Simulation summary

Task: estimate the LDA result for the Ni-Cu-Al compound NiCu₂Al (Cmmm).
Answer: average DOS within approximately ±0.2 eV of the Fermi level 0.511 states/eV per atom and mean Fermi velocity ⟨v_F⟩ 4.754 10⁵ m/s

Q: What does PET-OMat-S (machine-learned potential) give for sodium gold bromide (NaAuBr₂) (R-3m)?
A: The volume per atom is 26.2 Å³/atom.

Q: What does PBE give for wurtzite AlAs?
A: The a-axis lattice constant is 4.045 Å, the unit-cell parameter c is 6.646 Å, the calculated density is 3.594 g/cm³, the average distance from each atom to its closest neighbor is 2.479 Å, the minimum distance from As to its nearest neighbors is 2.479 Å and the largest As–ligand distance in the first coordination shell is 2.490 Å.
When AlAs (cubic, F-43m) is measured, the density is 3.76 g/cm³ (300 K).

Q: What does SevenNet-0 (machine-learned potential) give for Cu3Au-type Ni₃Mn (remark: without LO-TO splitting)?
A: The top zone-centre optical mode is 272 cm-1.

Q: What does PBEsol give for cubic perovskite TiPbO₃ (lattice fixed to that of BaTiO₃)?
A: The computed bandgap is 1.65 eV.

Q: What does GFN1-xTB (tight binding) give for In5P4As (Cm)?
A: The volume per atom is 26.9 Å³/atom.

Task: estimate the PBE result for Pb₂NaO₆I (Fm-3m).
Answer: a-axis lattice constant 8.288 Å, calculated density 7.704 g/cm³ and average distance from each atom to its closest neighbor 2.142 Å

Q: What does HSE06@PBE give for alpha-Si3N4 (P31c)?
A: The computed minimum direct energy gap is 6.194 eV.
Measurements on it find an optical gap of 5.6 eV (powder, diffuse reflectance edge).

Task: estimate the PBE result for Zr3TiN4 (R-3m).
Answer: average DOS within approximately ±0.2 eV of the Fermi level 0.331 states/eV per atom

Task: estimate the r2SCAN result for copper tantalum sulfide (CuTaS₃) (Pnma) (ε_biax = +0.5% in the (001) plane).
Answer: a-axis lattice constant 9.600 Å, b-axis length 3.531 Å, unit-cell parameter c 11.82 Å, calculated density 5.649 g/cm³, average distance from each atom to its closest neighbor 2.278 Å and minimum distance from S to its nearest neighbors 2.270 Å
Experiment gives CuTaS3 (Pnma) a = 9.49, b = 3.53, c = 11.82 Å (diffraction, on the paper's own axes).

Q: What does r2SCAN give for zinc platinum fluoride (ZnPtF₆) (R-3)?
A: The computed minimum direct energy gap is 2.417 eV.

Task: estimate the HSE06 result for ordered Mg₀.₇₅Cd₀.₂₅O (Pm-3m) (ε_biax = -1% in the (110) plane).
Answer: computed bandgap 2.70 eV